{"compound": "orthorhombic MgAlCrO4", "space_group": "Imma", "method": "r²SCAN+U", "remark": "without scattering by spins", "a-axis lattice thermal conductivity κ_lat at 600 K (r2SCAN+U, phonon BTE) [W m⁻¹ K⁻¹]": 16.27, "κ_lat,b (600 K, BTE, r²SCAN+U) [W m⁻¹ K⁻¹]": 18.14, "r²SCAN+U Boltzmann transport lattice thermal conductivity κ_lat along [001] at 600 K [W m⁻¹ K⁻¹]": 17.95, "maximum directional κL at 600 K from the r2SCAN+U phonon Boltzmann transport equation [W m⁻¹ K⁻¹]": 18.14, "r2SCAN+U BTE mean phonon thermal conductivity at 600 K neglecting phonon-isotope scattering [W m⁻¹ K⁻¹]": 17.57}
{"compound": "Sr2TmRuO6", "space_group": "P21/c", "method": "DFT-r2SCAN", "formation enthalpy [eV per atom]": -2.79}
{"compound": "monoclinic Li2NiO2F", "space_group": "C2/m", "method": "r²SCANh", "largest atomic magnetic moment [Bohr magnetons]": 0.88, "μ0M [T]": 0.00, "E(lowest non-FM order) − E(FM) [meV per magnetic atom]": -2}
{"compound": "monoclinic Ac3Zn2Si4", "space_group": "C2/m", "system": "(40-1)-oriented surface", "method": "r²SCAN+rVV10", "γ_surf [J/m2]": 1.14}
{"compound": "tetragonal Ag2HgGeTe4", "space_group": "I-4", "system": "temperature: 300, mass of: Hg, mass: 65.4", "method": "Boltzmann equation in r²SCAN+rVV10, with Hg's mass set to 65.4", "κl,avg (300 K, BTE, r2SCAN, mass of one element modified) [W m⁻¹ K⁻¹]": 0.53, "lattice thermal conductivity along the most conductive direction at 300 K (BTE, r2SCAN, atomic mass of one element changed) [W m⁻¹ K⁻¹]": 0.55, "lattice thermal conductivity along the least conductive direction at 300 K (BTE, r2SCAN, one element's atomic mass modified) [W m⁻¹ K⁻¹]": 0.48, "r2SCAN-BTE phonon thermal conductivity anisotropy factor (highest/lowest direction) at 300 K after changing the atomic mass of one element": 1.14, "isotopically pure average lattice thermal conductivity at 300 K (r2SCAN, BTE, one element's mass changed) [W m⁻¹ K⁻¹]": 0.53, "average phonon linewidth-to-frequency ratio at 300 K from the r2SCAN Boltzmann transport equation with the mass of one element modified [%]": 7.57}
{"compound": "monoclinic RbNbO(P2O7)", "space_group": "P21/c", "method": "DFT-r2SCAN", "mass density [g/cm³]": 3.27, "energy relative to the most stable decomposition products [meV per atom]": 14, "atomization energy per atom [eV per atom]": 5.65}
{"compound": "monoclinic Ga5As3Te3", "space_group": "Cm", "method": "r²SCAN+rVV10", "formation enthalpy [eV per atom]": -0.39}
{"compound": "AgSnF6", "space_group": "P-1", "method": "DFT-HSE06", "calculated electronic band gap [eV]": 2.90}
{"compound": "Fe2Ni", "space_group": "Cmcm", "system": "(001) surface", "method": "DFT-r2SCAN", "γ_surf [J/m2]": 2.46}
{"compound": "trigonal ordered HgSe0.75S0.25", "space_group": "P3221", "method": "r²SCAN+rVV10", "bulk modulus K [GPa]": 25}
{"compound": "monoclinic NaCaMgFeSi4O12", "space_group": "C2", "method": "r²SCAN+U", "largest atomic magnetic moment [Bohr magnetons]": 4.03, "μ0M [T]": 0.00, "E(lowest non-FM order) − E(FM) [meV per magnetic atom]": -4}
{"compound": "ScZrN", "space_group": "P-6m2", "method": "DFT-r2SCAN", "mass density [g/cm³]": 5.22, "energy relative to the most stable decomposition products [meV per atom]": 86, "atomization energy per atom [eV per atom]": 6.21, "DOS at the Fermi level [per eV per atom]": 0.31}
{"compound": "MgCdSi2As4", "space_group": "I-4", "method": "phonons at Γ and the response to a field (r²SCAN)", "static permittivity entered in the AMSET transport calculation": 12.2, "ħω_po [meV]": 33}
{"compound": "GdAl2", "space_group": "Fd-3m", "system": "(100) surface", "method": "DFT-r2SCAN", "electron work function [eV]": 3.24}
{"compound": "NaV3O8", "space_group": "P21/m", "method": "r²SCAN+rVV10", "mass density [g/cm³]": 3.46, "energy relative to the most stable decomposition products [meV per atom]": -13, "atomization energy per atom [eV per atom]": 5.76}
{"compound": "tetragonal MgIn2SnAs4", "space_group": "I-42m", "method": "DFT-r2SCAN", "optical dielectric constant calculated with r2SCAN": 10.94}
{"compound": "orthorhombic Dy2Ni2Cd3", "space_group": "Cmmm", "system": "(061)-oriented surface, spin polarization neglected", "method": "DFT-r2SCAN", "γ_surf [J/m2]": 1.06}
{"compound": "tetragonal gold(I) iodide", "space_group": "P42/ncm", "method": "r²SCAN+rVV10", "bulk modulus K [GPa]": 18, "measured": "bulk modulus = 18.1 GPa (295 K, synchrotron powder XRD in a diamond-anvil cell to 3.3 GPa)"}
{"compound": "manganese metasilicate clinopyroxene", "method": "Boltzmann equation in r²SCAN+U", "remark": "without scattering by spins", "κ_lat anisotropy ratio (max/min) at 300 K from BTE calculations using r2SCAN with a Hubbard U correction": 2.15, "smallest principal value of the r2SCAN+U lattice thermal conductivity tensor at 300 K [W m⁻¹ K⁻¹]": 2.69, "κl,avg (300 K, phonon BTE, r2SCAN+U) [W m⁻¹ K⁻¹]": 3.76}
{"compound": "monoclinic Sc2Fe2Si2C", "space_group": "C2/m", "method": "DFT-r2SCAN", "formation enthalpy [eV per atom]": -0.59}
{"compound": "cubic Ba2TiSnO6", "space_group": "Fm-3m", "system": "(211)-oriented surface", "method": "DFT-r2SCAN", "γ_surf [J/m2]": 1.19}
{"compound": "orthorhombic KLi2P", "space_group": "Pmmn", "method": "Boltzmann equation in r²SCAN", "off-diagonal share of the lattice thermal conductivity at 300 K from r2SCAN Boltzmann transport [%]": 5.00, "ratio of maximum to minimum directional lattice thermal conductivity at 300 K from the Boltzmann transport equation with the r2SCAN functional": 2.79, "lattice thermal conductivity along the least conductive direction at 300 K (BTE, r2SCAN) [W m⁻¹ K⁻¹]": 1.70, "average phonon linewidth-to-frequency ratio at 300 K from the Boltzmann transport equation with r2SCAN [%]": 2.50, "mean phonon thermal conductivity at 300 K calculated with the r2SCAN functional [W m⁻¹ K⁻¹]": 3.03}
{"compound": "orthorhombic Mg5Ag", "space_group": "Amm2", "method": "DFT-r2SCAN", "formation enthalpy [eV per atom]": -0.05}
{"compound": "Y2CrO6", "space_group": "I-42m", "method": "r²SCAN+U", "shear modulus μ [GPa]": 26, "Young modulus [GPa]": 73}